LDA predicts that ordered Ge0.5Sn0.5S0.5Se0.5 in R3m, #160 (-1% equibiaxial strain in (0001)) has a V/N of 22.2 Å³/atom.
TPSS predicts that Zr2Si3C3Sn2 in R3m, #160 (in the Pb2Si3C3Sn2 lattice) has a near-Fermi-level density of states (DOS, window half-width ≈ 0.2 eV) of 0.562 states/eV per atom.
PBEsol predicts that NiFe in P4/nmm (-1% biaxial strain in the (110) plane) has a magnetic moment of 1.55 Bohr magnetons per atom. When unstrained Fe0.5Ni0.5 (alloy, Fm-3m) is measured, the saturation moment per atom is 1.65 μB (magnetisation).
LDA gives Bi5Sb3 in R3m, #160 an elastic stiffness constant C44 of 24.18 GPa, a polycrystalline Poisson's ratio ν (Hill average) of 0.286, a polycrystalline longitudinal sound velocity of 2.865 km s⁻¹, a v_t (polycrystal) of 1.569 km s⁻¹ and a Debye temperature from elastic wave velocities of 163.8 K.
r²SCAN gives YbSi in Cmcm, #63 (remark: without LO-TO splitting) a maximum zone-center phonon frequency (no LO-TO splitting) of 392 cm⁻¹.
HSE06@PBE gives K2SiF6 in Fm-3m, #225 a calculated direct band gap of 10.45 eV. As measured, it has an optical gap of 9.6 eV (powder, 7.3 K, exciton peak in synchrotron VUV luminescence excitation spectrum).
r²SCAN gives ordered HgS0.4Se0.4Te0.2 in I-4m2, #119 (in the Cd5S2Se2Te lattice) a mean distance to the closest neighbouring atom of 2.630 angstrom and a ⟨d⟩ from the Hg site to its 4 NNs of 2.651 angstrom.
HSE06@PBE gives ordered Ta0.75Nb0.25NO in Cm, #8 (-3% biaxial strain parallel to (100), zero out-of-plane strain) a calculated direct band gap of 3.604 eV.